Computed values

| crystal | space group | case | theory | remark | result | experiment |
|---|---|---|---|---|---|---|
| Ta2O5 (ditantalum pentoxide) | C2/m, No. 12 | +2% biaxial strain parallel to (100) | PBE0 | - | calculated band-gap energy 5.32 eV | Ta2O5 (phase not stated): band gap 4.0 eV (n-type) |
| Sn2Pt2S4Te3Se | - | sheet | revPBE | doubtful | E_vac − E_VBM 4.52 eV | - |
| CaMgH4 | P21/m | -2.25% biaxial strain in the (010) plane, other dimensions held | PBE | - | calculated smallest valence-to-conduction band gap at the same k-point 3.045 eV | - |
| tetragonal YOCl | P4/nmm | - | PET-OMat-S+D3(BJ) (machine-learned potential) | - | minimum optical phonon frequency ω_min at the Γ point (imaginary modes negative) 96.94 1/cm | - |
| Cd3InAlO6 | R3m, No. 160 | at the lattice parameters of Zn3InAlO6 | r²SCAN | - | orientationally averaged effective hole mass (harmonic average) 1.342 mₑ | - |
| Y2AlN3 | P-3m1, No. 164 | at 10 GPa | r²SCAN | - | K0 227 GPa | - |
| ScBi (scandium monobismuthide) | Fm-3m, No. 225 | at 16 GPa | PBEsol | - | lattice constant a 5.608 Å; density 9.563 g/cc; mean distance to the closest neighbouring atom 2.804 Å; mean Bi-site bond distance (CN = 6) 2.804 Å | - |
| MgMnSe2 | P-4m2 | at 0.5 GPa | r²SCAN | - | highest spin magnetic moment among all atomic sites 4.264 μ_B | - |
| low cristobalite (silicon(IV) oxide) | - | - | r2SCAN+rVV10 | without LO-TO splitting | highest Γ-point phonon frequency 1182 1/cm | highest zone-centre phonon 1196 cm⁻¹ (powder, infrared spectroscopy) |
| pyrite-type iridium disulphide | - | - | PET-OMAD-S (machine-learned potential) | - | volume 15.2 Å³ per atom | IrS2 (Pnma): volume 16.54 Å³/atom (diffraction) |
| Si6CGe5 | P3m1, No. 156 | at 4 GPa | PBE | - | volume 19.3 Å³ per atom | - |
| MnFe3 | Pm-3m, No. 221 | +1.5% biaxial strain parallel to (001) | MEAM (force field) | - | volume 12.0 Å³ per atom | - |
| HfMn6Sn6 | P6/mmm, No. 191 | -1.5% biaxial strain parallel to (0001) | WC | - | magnetic moment per atom 1.02 μB/atom | - |
| RuO2 | P42/mnm | -2.4% biaxial strain in the (001) plane | PBEsol | - | DOS within ~0.2 eV of EF 0.519 states/eV per atom; strain-induced change in total energy 17.62 meV per atom; half-trace of the in-plane stress tensor (compression negative) -11.53 GPa | - |
| YGaAlN3 | I4mm, No. 107 | - | PBEsol | - | density 5.662 g/cc; mean distance to the closest neighbouring atom 2.009 Å; lattice constant a 3.194 Å; c-axis lattice parameter 13.09 Å; first-shell ⟨d⟩ at the Ga site 1.909 Å | - |
| SnSiS2Se2 | - | atomically thin sheet, +3% equibiaxial in-plane strain | LDA | doubtful | electron affinity (EA) 6.20 eV | - |
| LuTiO3Cl | C2/m, No. 12 | -0.8% biaxial strain parallel to (010) | PET-MAD-S 1.6 (machine-learned potential) | - | volume 14.3 Å³ per atom | - |
| Pt2GeSi | P4/mmm, No. 123 | - | PET-OMat-S (machine-learned potential) | - | volume 15.8 Å³ per atom | - |
| zinc-blende GaAs | F-43m | +4.5% shear strain between [110] and [001] | PBE | without LO-TO splitting | highest Γ-point phonon frequency 258 1/cm | unstrained GaAs (F-43m): highest zone-centre phonon 269.1 cm⁻¹ (polycrystal, 295 K, micro-Raman) |
| W2Se3Te | - | atomically thin sheet | PBE | doubtful | E_vac − E_VBM 5.17 eV | - |
| IrCo2 | P-3m1, No. 164 | - | PBE | not the ground state; doubtful: it includes the strain energy of another functional's geometry | E_form 0.09 eV atom⁻¹ | - |
| ZnSiP2 (zinc silicon diphosphide) | P3m1, No. 156 | - | PBEsol | - | DOS within ~0.2 eV of EF 0.227 states/eV per atom; ⟨vF⟩ 3.709 10⁵ m/s | - |
| K2NiF4 (dipotassium nickel tetrafluoride) | I4/mmm, No. 139 | applied [100]–[001] shear of +1.5% | PBE+U | - | magnetic moment per atom 0.00 μB/atom | - |
| SnFe3Ge2 | P-6m2, No. 187 | ferromagnetic configuration | LDA | - | DOS within ~0.4 eV of EF 0.835 states/eV per atom; spin polarisation of the electronic states near the Fermi level -34.62 %; highest spin magnetic moment among all atomic sites 1.706 μ_B | - |
| AuHgPbP2 | Cm, No. 8 | - | PET-MAD-S 1.6 (machine-learned potential) | - | volume 23.1 Å³ per atom | - |
| TiW | P21/m | +1.5% biaxial strain in the (001) plane, other dimensions held | PBEsol | without LO-TO splitting | highest Γ-point phonon frequency 254 1/cm | - |
| InAlHf2O6 | P4/mmm | - | SCAN | - | calculated band-gap energy 0.00 eV | - |
| WCoGe | P3_112, No. 151 | - | MACE-MPA-0 (machine-learned potential) | - | minimum optical phonon frequency ω_min at the Γ point (imaginary modes negative) 55.46 1/cm | - |
| ScInO3 | P63/mmc | on the lattice of ScGaO3 | PBEsol | - | mean distance to the closest neighbouring atom 2.001 Å; mean In-site bond distance (CN = 5) 1.963 Å | - |
| sulvanite-type Cu3TaS4 | P-43m | - | PET-OMAD-S+D3(BJ) (machine-learned potential) | - | volume 18.9 Å³ per atom | - |
| delta′-NbN | P63/mmc | - | PBE | - | lattice constant a 2.982 Å; c-axis lattice parameter 5.564 Å; density 8.286 g/cc; mean distance to the closest neighbouring atom 2.213 Å; shortest N–neighbor distance in the first coordination shell 2.213 Å; largest N–ligand distance in the first coordination shell 2.213 Å | a = 2.968, c = 5.535 Å (δ', anti-NiAs type, nominal formula, NbNx); NbN (phase not stated): density 8.4 g/cm³ (298 K) |
| ScAsO4 (scandium orthoarsenate) | I-4, No. 82 | - | MACE-MPA-0 (machine-learned potential) | - | K0 22 GPa | - |